| crystal | symmetry | case | method | remark | volume [Å^3/atom] | expt. |
|---|---|---|---|---|---|---|
| orthorhombic ordered Ba₀.₅Sr₀.₅Hf₀.₅Ti₀.₅O₃ | Pmmm, orthorhombic | -2% uniaxial strain along [001] | MACE-MPA-0+D3(BJ) (machine-learned potential) | - | 13 | - |
| tetragonal ordered Hf₀.₇₅Zr₀.₂₅O₂ | P4̄2m, tetragonal | - | DFT (LDA) | - | 11 | - |
| tetragonal AgCu | P4/mmm, tetragonal | +1.5% uniaxial strain along [001] | DFT-PBEsol | - | 14 | - |
| cubic O₄SiTi | F4̄3m, cubic | - | rigid-ion Morse (force field) | - | 20 | - |
| orthorhombic Ag₃In₃Sn₂ | Pmm2, orthorhombic | at 4 GPa | PET-OMAD-S (machine-learned potential) | - | 21 | - |
| Nb2CSn MAX phase | P63/mmc | - | DFT (LDA) | - | 15 | - |
| cuprite (Cu₂O) | - | -0.75% uniaxial strain along [001] | DFT-PBE | - | 13 | unstrained Cu2O (Pn-3m): volume 12.97 Å³/atom (diffraction) |
| trigonal Co₂RuSi₆ | P3̄m1, trigonal | - | DFT (LDA) | - | 13 | - |
| rhombohedral ordered GaTe₀.₅S₀.₅ | R3̄m, rhombohedral | -1% biaxial strain in the (10-10) plane | DFT (r2SCAN) | - | 22 | - |
| orthorhombic MoN₆W₅ | Pmm2, orthorhombic | - | PET-OMAD-S (machine-learned potential) | - | 10 | - |
| orthorhombic As₂O₅ | Fdd2, orthorhombic | +1.2% biaxial strain in the (100) plane | DFT (LDA) | - | 14 | unstrained As2O5 (P212121): volume 12.07 Å³/atom (diffraction) |
| hexagonal SeTeW | P6̄m2, hexagonal | +1.5% biaxial strain in the (0001) plane | DFT (LDA) | - | 22 | - |
| trigonal Al₃AsP₂ | P3m1, trigonal | -1.5% uniaxial strain along [1-100] | GFN1-xTB (tight binding) | - | 21 | - |
| tetragonal BaCrO₅Sr₂ | I4/mcm, tetragonal | - | PBE+U | - | 16 | - |
| orthorhombic NbO₆Zr₂ | Immm, orthorhombic | -2.4% biaxial strain in the (001) plane | LAK | - | 11 | - |
| monoclinic AlB₂N₂P | Cm, monoclinic | - | PET-OMat-S+D3(BJ) (machine-learned potential) | - | 11 | - |
| rhombohedral ordered InP₀.₅Sb₀.₅ | R3m, rhombohedral | - | CHGNet 0.3.0 (machine-learned potential) | - | 31 | - |
| hexagonal Al₅Mo | P6₃22, hexagonal | +2% uniaxial strain along [0001] | optB86b-vdW | - | 16 | unstrained Al5Mo (P6322): volume 15.43 Å³/atom (diffraction) |
| perovskite F₃KMg | Pm3̄m, cubic | +3% uniaxial strain along [110] | PBE+D4 | - | 14 | unstrained F3KMg (Pm-3m): volume 12.70 Å³/atom (diffraction) |
| TiTaAl2 | P3m1 | +2.4% biaxial strain in the (0001) plane | DFT-PBE | - | 18 | - |
| SnGeSi6 | P-42m | at 0.5 GPa | DFT-PBE | - | 22 | - |
| Li6MgF8 | Fm-3m | +2% biaxial strain in the (110) plane | DFT-PBEsol | - | 9 | - |
| AsGa | - | -0.8% uniaxial strain along [110] | DFT (LDA) | - | 22 | unstrained AsGa (F-43m): volume 22.59 Å³/atom (diffraction) |
| orthorhombic TiW₆ | Fmmm, orthorhombic | -1.2% biaxial strain in the (001) plane | DFT-PBEsol | - | 15 | - |
| polar orthorhombic O₂Zr | - | -1% biaxial strain in the (100) plane | rigid-ion Morse (force field) | - | 11 | unstrained O2Zr (Pca21): volume 11.28 Å³/atom (diffraction) |
| orthorhombic HfW | Cmmm, orthorhombic | - | DFT (r2SCAN) | - | 18 | - |
| rhombohedral Ag₃Co₃Sn₂ | R3m, rhombohedral | - | DFT (LDA) | doubtful | 15 | - |
| orthorhombic NiSi | Pnma, orthorhombic | +2% biaxial strain in the (001) plane | DFT-PBE | - | 12 | unstrained NiSi (Pnma): volume 12.15 Å³/atom (diffraction) |
| cubic ordered Si₀.₆₂₅Ge₀.₃₇₅ | P4̄3m, cubic | - | DFT-PBEsol | - | 21 | - |
| orthorhombic ordered Ge₀.₈₇₅Si₀.₁₂₅ | Pmm2, orthorhombic | +3% biaxial strain in the (100) plane | PET-MAD-S 1.6 (machine-learned potential) | - | 24 | - |
| B1 CsH | - | - | DFT-PBEsol | - | 30 | volume 32.40 Å³/atom (diffraction) |
| tetragonal Fe₆NiPt | P4/mmm, tetragonal | -2% biaxial strain in the (001) plane | PET-OMat-S (machine-learned potential) | doubtful: it relaxed to a cell whose proportions differ from the given one's by over 8% | 12 | - |